{"compound": "GaAl2PAs2", "space_group": "P3m1, no. 156", "method": "PBE", "remark": "without LO-TO splitting", "maximum zone-center phonon frequency (no LO-TO splitting) [cm⁻¹]": 419}
{"compound": "GaTe", "system": "atomically thin sheet, +1% biaxial strain in its plane", "method": "PBE", "ionization potential (IP) [eV]": 5.27}
{"compound": "rhombohedral LaGaO3", "space_group": "R-3c, no. 167", "system": "-1.5% biaxial strain in the (0001) plane", "method": "PBEsol", "unit-cell edge length a [Å]": 5.443, "unit cell dimension c [Å]": 13.42, "calculated density [g/cm³]": 7.427, "average nearest-neighbor distance [Å]": 2.043, "min. Ga–1NN distance [Å]": 1.958, "longest Ga bond length in the first coordination shell [Å]": 1.958, "observed": "unstrained LaGaO3 (high-temperature, LaAlO3 type, R-3c): a = 5.579, c = 13.54 Å (high-temperature phase, hexagonal axes); unstrained LaGaO3 (perovskite, Pnma): density 7.208 g/cm³ (from unit-cell volume)"}
{"compound": "BiFeO3", "space_group": "P4mm", "method": "LDA", "remark": "not the ground state; doubtful: it includes the strain energy of another functional's geometry", "formation energy per atom [eV/atom]": -1.30}
{"compound": "CoZnTe2", "space_group": "P-4m2", "system": "+1.5% biaxial strain in the (001) plane", "method": "PBEsol+U", "max. atomic spin moment m_s [Bohr magnetons]": 2.301}
{"compound": "CuAl2", "space_group": "P-3m1, no. 164", "system": "on the lattice of NiAl2", "method": "PBEsol", "theoretical energy gap [eV]": 0.00, "observed": "unstrained CuAl2 (CuAl2 type, I4/mcm): band gap 0 eV (a metal, no gap)"}
{"compound": "IrCoCu2Al4", "space_group": "Cmm2, no. 35", "system": "+0.75% uniaxial strain along [010]", "method": "PBE", "longest Co bond length in the first coordination shell [Å]": 3.115, "⟨ε_⊥⟩ [%]": -0.166}
{"compound": "KCu2CoF7", "space_group": "C2/c, no. 15", "method": "PBE+U", "max. atomic spin moment m_s [Bohr magnetons]": 2.780}
{"compound": "WVN2", "space_group": "P63/mmc, no. 194", "system": "+1.2% uniaxial strain along [11-20]", "method": "PBE", "density of electronic states g(E) within roughly 0.2 eV on either side of the Fermi level [states/eV per atom]": 0.279, "E_strained − E_unstrained [meV/atom]": 2.301, "σ_uniaxial (tensile > 0) [GPa]": 6.792}
{"compound": "ZnSiN2", "space_group": "R3m, no. 160", "system": "+3% biaxial strain in the (10-10) plane, other dimensions held", "method": "PET-OMAD-S (machine-learned potential)", "E_strained − E_unstrained [meV/atom]": 23.56, "mean in-plane stress (negative in compression) [GPa]": 11.06}
{"compound": "cubic PbTiO3", "space_group": "Pm-3m, no. 221", "system": "started as Pm-3m", "method": "GW (G₀W₀@PBE)", "theoretical energy gap [eV]": 2.83}
{"compound": "LiAuClI", "space_group": "Pmm2", "method": "PBE0", "theoretical minimum direct energy gap [eV]": 3.039}
{"compound": "Mg2GeSiO6", "space_group": "R3, no. 146", "method": "HSE06", "theoretical minimum direct energy gap [eV]": 6.362}
{"compound": "K2MnSn2O6", "space_group": "C2221, no. 20", "method": "PBE+U", "unit-cell edge length a [Å]": 6.830, "cell parameter along the b axis [Å]": 10.91, "unit cell dimension c [Å]": 11.61}
{"compound": "MgZn4O5", "space_group": "I-4m2", "method": "MACE-MPA-0 (machine-learned potential)", "shear modulus (VRH average) [GPa]": 43.05, "modulus of elasticity (Hill average) [GPa]": 116.0, "single-crystal elastic constant C11 [GPa]": 204.1, "single-crystal elastic constant C12 [GPa]": 68.00, "single-crystal elastic constant C13 [GPa]": 111.8, "single-crystal elastic constant C33 [GPa]": 151.5}
{"compound": "ordered Hf0.5Ti0.5O2", "space_group": "P-4m2, no. 115", "method": "PBE", "lowest optical-branch frequency at the BZ center (negative for an imaginary mode) [cm⁻¹]": -133.6}
{"compound": "RuGe", "space_group": "F-43m, no. 216", "method": "GW (G₀W₀@PBE)", "theoretical minimum direct energy gap [eV]": 0.546, "observed": "RuGe (B20 cubic, P213): band gap 0.15 eV (ceramic, electrical resistivity)"}
{"compound": "ordered W0.5Mo0.5Co3", "space_group": "P-6m2, no. 187", "system": "-1.5% uniaxial strain along [11-20]", "method": "SevenNet-0 (machine-learned potential)", "cell volume per atom [Å³/atom]": 11.5}
{"compound": "V2Si3C5", "space_group": "P3m1", "method": "MACE-MPA-0 (machine-learned potential)", "single-crystal elastic constant C44 [GPa]": 65.86}
{"compound": "NaMnO2", "space_group": "P-1, no. 2", "system": "-3.6% biaxial strain in the (001) plane", "method": "LDA", "magnetization M [μ_B/atom]": 0.00}
{"compound": "Cu2FeSSe2", "space_group": "P3m1, no. 156", "system": "+2% uniaxial strain along [11-20], other dimensions held", "method": "PBEsol", "density of electronic states g(E) within roughly 0.4 eV on either side of the Fermi level [states/eV per atom]": 0.516, "spin polarization near the Fermi level [%]": -13.28, "max. atomic spin moment m_s [Bohr magnetons]": 2.613, "E_strained − E_unstrained [meV/atom]": 2.831, "σ_uniaxial (tensile > 0) [GPa]": 2.498}
{"compound": "Pb3Ta2O8", "space_group": "C2, no. 5", "method": "PBEsol", "mean bond length between the Ta site and its 4 nearest neighbours [Å]": 1.892}
{"compound": "ordered Al0.75In0.25P", "space_group": "P-43m, no. 215", "system": "+1% uniaxial strain along [001]", "method": "PBEsol", "calculated density [g/cm³]": 3.063, "average nearest-neighbor distance [Å]": 2.399, "min. Al–1NN distance [Å]": 2.382, "longest Al bond length in the first coordination shell [Å]": 2.383, "⟨ε_⊥⟩ [%]": -0.343}
{"compound": "zincblende Si0.5Ge0.5", "space_group": "F-43m, no. 216", "system": "-1.2% biaxial strain in the (110) plane", "method": "LDA", "E_strained − E_unstrained [meV/atom]": 3.771, "mean in-plane stress (negative in compression) [GPa]": -2.472}
{"compound": "Cs2PbSnI6", "space_group": "P4/m, no. 83", "system": "at 6 GPa", "method": "LDA", "cell volume per atom [Å³/atom]": 36.6}
{"compound": "MgZn2O3", "space_group": "C2/m, no. 12", "system": "-0.75% biaxial strain in the (001) plane", "method": "PBEsol", "remark": "doubtful", "orientationally averaged effective hole mass (harmonic average) [m0]": 0.928}
{"compound": "TiMo3N4", "space_group": "P2/m", "method": "optB88-vdW", "density of electronic states g(E) within roughly 0.2 eV on either side of the Fermi level [states/eV per atom]": 0.436}
{"compound": "Cs2MgAsI", "space_group": "Ima2, no. 46", "method": "PET-OMat-S (machine-learned potential)", "bulk modulus K [GPa]": 6}
{"compound": "WRu2Co", "space_group": "P4/mmm", "method": "PBEsol", "lowest optical-branch frequency at the BZ center (negative for an imaginary mode) [cm⁻¹]": 123.2}
{"compound": "Li2PbGeS4", "space_group": "I-4", "system": "-3% biaxial strain in the (001) plane, other dimensions held", "method": "PBE+D3(BJ)", "CBM effective mass [m0]": 0.83}
{"compound": "Pd3Au3Sn2", "space_group": "P-6m2", "method": "MACE-MPA-0 (machine-learned potential)", "single-crystal elastic constant C44 [GPa]": 14.99}
{"compound": "IrPtO4", "space_group": "P-3m1, no. 164", "method": "PBEsol", "remark": "doubtful: it includes the strain energy of another functional's geometry", "formation energy per atom [eV/atom]": -0.58}